Simulation summary

Compound	Space group	System	Method	Remark	Volume per atom [Å3/atom]	measured
N-Nb2O5	C2/m	-	HSE06	-	14	Nb2O5 (C2/c): volume 11.91 Å³/atom (diffraction)
GaPu	I4/mmm	+2.25% uniaxial strain along [110]	LDA	doubtful: it relaxed to a cell whose proportions differ from the given one's by over 8%	19	-
In2Sr3O4Te2	R-3m	at 6 GPa	r2SCAN+D3(BJ)	doubtful: it relaxed to a cell whose proportions differ from the given one's by over 8%	19	-
orthorhombic CuLa2O4	-	+1.5% biaxial strain in the (001) plane	PBEsol	-	13	unstrained CuLa2O4 (Cmce): volume 13.63 Å³/atom (diffraction)